How well do first-principles methods describe BaMnFeF7 (P21/c)?

Volume. Experiment gives 13.90 Å³/atom (diffraction) and 13.75 Å³/atom (diffraction). Calculations give 13.83 Å³/atom with r2SCAN+U.